DFT results

Sc4Zn3CdSn4 (Imm2); PET-OMAD-S (machine-learned potential) (remark: without LO-TO splitting); highest Γ-point phonon frequency 235 cm⁻¹
Cd3HgZn2Te6 (P3m1), at 1.5 GPa; vdW-DF-C09; theoretical band gap 0.4 eV
Si3Ge (#225); PET-OMat-S (machine-learned potential); atomic volume 16 Å³/atom
Al3ScO6 (R-3); evGW0@r2SCAN; theoretical lowest direct bandgap 7.124 eV
PbSnTe2 (Pmmn); PBEsol; lowest ω_opt(Γ) (< 0 if imaginary) 27.21 cm⁻¹; lattice thermal conductivity at 300 K, averaged over x, y and z 1.810 W/m·K; isotopically pure lattice thermal conductivity κ_pure at 300 K, averaged over x, y and z 1.819 W/m·K [lab value: Pb0.5Sn0.5Te (alloy, Fm-3m): thermal conductivity = 0.77 W/(m K) (295 K, less the electrons' part)]
LuRu2Ga2B (#123); WC (remark: doubtful: it includes the strain energy of another functional's geometry); heat of formation -0.5 eV/atom
Pb3Hg2SSe4 (R3m); PET-OMAD-S (machine-learned potential); heat of formation -0.3 eV/atom
Zr4AuInN2 (#187); r2SCAN+SOC; average DOS within approximately ±0.2 eV of the Fermi level 0.408 states/eV per atom
Y2Sc2Si2N (#139), on the lattice of Y2Sc2Ge2N; r²SCAN; average DOS within approximately ±0.2 eV of the Fermi level 0.799 states/eV per atom
AgSn (#38); MS-PBEl (remark: doubtful: it includes the strain energy of another functional's geometry); heat of formation 0.0 eV/atom
ScIrCu (Cmcm); PET-OMAD-S (machine-learned potential); heat of formation -0.5 eV/atom
CsYCdBr6 (#149); vdW-DF3-opt2 (remark: doubtful: it relaxed to a cell whose proportions differ from the given one's by over 8%; without LO-TO splitting); highest Γ-point phonon frequency 201 cm⁻¹
AuPt2Zn (I-4m2); vdW-DF3-opt1; atomic volume 15 Å³/atom
CaZnGe (#194); PET-OMAD-S (machine-learned potential); heat of formation -0.6 eV/atom
W3VC4 (Amm2); r2SCAN+SOC; atomic volume 10 Å³/atom
Cs2N3Br (P4/mbm); HSE06; theoretical band gap 5.2 eV
Mg4Al (#87); HSE06; lowest ω_opt(Γ) (< 0 if imaginary) 150.9 cm⁻¹
Y3AlN (#221); PET-OMAD-S (machine-learned potential); arithmetic mean of the Voigt and Reuss shear moduli 68.57 GPa; polycrystalline Young's modulus (Hill) 163.4 GPa; c11 178.7 GPa; c12 43.19 GPa; c44 69.12 GPa; Γ-point frequency of the computational cell's topmost phonon branch 418.9 cm⁻¹
ScRhIr2 (#123); N12-SX; atomic volume 15 Å³/atom
YPt4CuGa2 (P4/mmm); MS0; average DOS within approximately ±0.2 eV of the Fermi level 0.368 states/eV per atom
Ca2Pd2Ag (#71); r²SCAN; average DOS within approximately ±0.2 eV of the Fermi level 0.303 states/eV per atom; ħω_p (directional average) 4.785 eV; product of resistivity and electron mean free path, averaged over directions 17.38 10⁻¹⁶ Ω m²
KAg3ZrSe4 (#215); PBEsol+SOC; heat of formation -0.7 eV/atom
Cu2GeSTeSe (#4), on the lattice of Cu2SnSTeSe; LDA (remark: doubtful: the gap is so narrow that the bands may be crossed or inverted); theoretical lowest direct bandgap 0.115 eV
NbS2F2 (#2), at 2 GPa; r2SCAN+D3(BJ); unit cell dimension a 5.243 angstrom; b lattice parameter 5.820 angstrom; lattice constant c 6.517 angstrom; density 4.115 g cm⁻³; average nearest-neighbor distance 2.070 angstrom; distance from niobium to the closest atom in its first coordination shell 2.106 angstrom
FrRb2TaO4 (#121); r²SCAN; theoretical lowest direct bandgap 3.947 eV
Mg3ZnO4 (Pm-3m), at 20 GPa; PBEsol; atomic volume 9 Å³/atom
TiCu2Al (#225), +1.6% biaxial strain in the (001) plane, other dimensions held; PBEsol; lowest ω_opt(Γ) (< 0 if imaginary) 132.5 cm⁻¹
fcc Pt, +1% uniaxial strain along [001]; PET-OMat-S (machine-learned potential); energy relative to the unstrained structure 0.441 meV per atom; uniaxial tensile stress (negative in compression) 0.902 GPa
InGa5P5As (P3m1); r²SCAN (remark: without LO-TO splitting); highest Γ-point phonon frequency 387 cm⁻¹
InYAl4 (#164); HSE12s; theoretical band gap 0.0 eV
SrAgNiZn (#160), on the lattice of SrIrNiZn; BEEF-vdW; theoretical band gap 0.0 eV
Al3BP3As (#25), +0.75% biaxial strain in the (001) plane; r²SCAN; lowest ω_opt(Γ) (< 0 if imaginary) 103.3 cm⁻¹